Calculations on Ba₂MnO₃ [P-1] (double counting: following, kelvin: 600) with PBEsol+DMFT at 600 K, paramagnetic yield a paramagnet's gap by DMFT of 3.7 eV, a paramagnet's largest lasting local moment along one axis by DMFT of 4.7 μB and a largest instantaneous local moment along one axis by DMFT of 4.77 μB.
Calculations on Zr8Fe4B [Fd-3m] (double counting: fixed, kelvin: 600) with PBEsol+DMFT at 600 K with a fixed double counting, paramagnetic yield a paramagnet's gap by DMFT of 0.0 eV, a mass enhancement by DMFT of 1.3, an electronic heat capacity coefficient γ by DMFT, per formula unit of 39.4 mJ/(mol K²), a paramagnet's largest lasting local moment along one axis by DMFT of 0.4 μB and a largest instantaneous local moment along one axis by DMFT of 1.90 μB.
Calculations on orthorhombic LaMnO₃ (double counting: following, kelvin: 600) with PBEsol+DMFT at 600 K, paramagnetic yield a paramagnet's gap by DMFT of 0.0 eV, a paramagnet's largest lasting local moment along one axis by DMFT of 3.9 μB and a largest instantaneous local moment along one axis by DMFT of 4.00 μB. In experiments on LaMnO3 (Jahn-Teller distorted perovskite, Pnma), the band gap is 1.5 eV (single crystal, reflectance with Kramers-Kronig analysis).
With PBEsol+DMFT at 600 K with a fixed double counting, paramagnetic, we obtain for CaCu3Ir4O12 [Im-3] (double counting: fixed, kelvin: 600) a paramagnet's gap by DMFT of 0.0 eV, a mass enhancement by DMFT of 1.3, an electronic heat capacity coefficient γ by DMFT, per formula unit of 32.1 mJ/(mol K²), a paramagnet's largest lasting local moment along one axis by DMFT of 0.4 μB and a largest instantaneous local moment along one axis by DMFT of 0.84 μB.
With PBEsol+DMFT at 600 K with a fixed double counting, paramagnetic, we obtain for full-Heusler Fe₂TiSb (double counting: fixed, kelvin: 600) a paramagnet's gap by DMFT of 0.0 eV, a mass enhancement by DMFT of 2.6, an electronic heat capacity coefficient γ by DMFT, per formula unit of 55.0 mJ/(mol K²), a paramagnet's largest lasting local moment along one axis by DMFT of 0.8 μB and a largest instantaneous local moment along one axis by DMFT of 1.81 μB.
With PBEsol+DMFT at 600 K with a fixed double counting, paramagnetic, we obtain for Co3PtH [Pm-3m] (double counting: fixed, kelvin: 600) a paramagnet's gap by DMFT of 0.0 eV, a mass enhancement by DMFT of 2.3, an electronic heat capacity coefficient γ by DMFT, per formula unit of 76.3 mJ/(mol K²), a paramagnet's largest lasting local moment along one axis by DMFT of 0.9 μB and a largest instantaneous local moment along one axis by DMFT of 1.63 μB.
With PBEsol+DMFT at 600 K with a fixed double counting, paramagnetic, we obtain for TiFe5 [F-43m] (double counting: fixed, kelvin: 600) a paramagnet's gap by DMFT of 0.0 eV, a paramagnet's largest lasting local moment along one axis by DMFT of 2.5 μB and a largest instantaneous local moment along one axis by DMFT of 2.75 μB.
Calculations on BaNi4S4 [Cmmm] (double counting: fixed, kelvin: 600) with PBEsol+DMFT at 600 K with a fixed double counting, paramagnetic yield a paramagnet's gap by DMFT of 0.0 eV, a mass enhancement by DMFT of 1.7, an electronic heat capacity coefficient γ by DMFT, per formula unit of 52.5 mJ/(mol K²), a paramagnet's largest lasting local moment along one axis by DMFT of 0.3 μB and a largest instantaneous local moment along one axis by DMFT of 1.08 μB.
With PBEsol+DMFT at 600 K, paramagnetic, we obtain for RbPdCrF6 [F-43m] (double counting: following, kelvin: 600) a paramagnet's gap by DMFT of 4.4 eV, a paramagnet's largest lasting local moment along one axis by DMFT of 2.9 μB and a largest instantaneous local moment along one axis by DMFT of 3.03 μB.
Calculations on NaTi6H2Cl14 [P-3m1] (double counting: following, kelvin: 600) with PBEsol+DMFT at 600 K, paramagnetic yield a paramagnet's gap by DMFT of 0.0 eV, a mass enhancement by DMFT of 2.9, an electronic heat capacity coefficient γ by DMFT, per formula unit of 167.4 mJ/(mol K²), a paramagnet's largest lasting local moment along one axis by DMFT of 0.9 μB and a largest instantaneous local moment along one axis by DMFT of 1.64 μB.
With PBEsol+DMFT at 600 K, paramagnetic, we obtain for AcCoBr [P-3m1] (double counting: following, kelvin: 600) a paramagnet's gap by DMFT of 0.0 eV, a mass enhancement by DMFT of 1.7, an electronic heat capacity coefficient γ by DMFT, per formula unit of 13.4 mJ/(mol K²), a paramagnet's largest lasting local moment along one axis by DMFT of 0.4 μB and a largest instantaneous local moment along one axis by DMFT of 1.44 μB.
Calculations on Fe₂CoRh [Fm-3m] (double counting: fixed, kelvin: 600) with PBEsol+DMFT at 600 K with a fixed double counting, paramagnetic yield a paramagnet's gap by DMFT of 0.0 eV, a paramagnet's largest lasting local moment along one axis by DMFT of 2.6 μB and a largest instantaneous local moment along one axis by DMFT of 2.84 μB.
Calculations on L21 Co₂ZnGe (double counting: fixed, kelvin: 600) with PBEsol+DMFT at 600 K with a fixed double counting, paramagnetic yield a paramagnet's gap by DMFT of 0.0 eV, a mass enhancement by DMFT of 1.5, an electronic heat capacity coefficient γ by DMFT, per formula unit of 9.9 mJ/(mol K²), a paramagnet's largest lasting local moment along one axis by DMFT of 0.2 μB and a largest instantaneous local moment along one axis by DMFT of 1.35 μB.
Calculations on ScTi₆Cl₁₆ [P-3m1] (double counting: following, kelvin: 600) with PBEsol+DMFT at 600 K, paramagnetic yield a paramagnet's gap by DMFT of 0.0 eV, a mass enhancement by DMFT of 2.1, an electronic heat capacity coefficient γ by DMFT, per formula unit of 127.7 mJ/(mol K²), a paramagnet's largest lasting local moment along one axis by DMFT of 0.6 μB and a largest instantaneous local moment along one axis by DMFT of 1.53 μB.
With PBEsol+DMFT at 1200 K, paramagnetic, we obtain for MnV₂O₄ [I4₁/amd] (double counting: following, kelvin: 1200) a paramagnet's gap by DMFT of 0.6 eV, a paramagnet's largest lasting local moment along one axis by DMFT of 4.8 μB and a largest instantaneous local moment along one axis by DMFT of 4.83 μB.
Calculations on V₅GaSb₂ [I4/mcm] (double counting: fixed, kelvin: 600) with PBEsol+DMFT at 600 K with a fixed double counting, paramagnetic yield a paramagnet's gap by DMFT of 0.0 eV, a mass enhancement by DMFT of 1.5, an electronic heat capacity coefficient γ by DMFT, per formula unit of 23.4 mJ/(mol K²), a paramagnet's largest lasting local moment along one axis by DMFT of 0.5 μB and a largest instantaneous local moment along one axis by DMFT of 2.08 μB.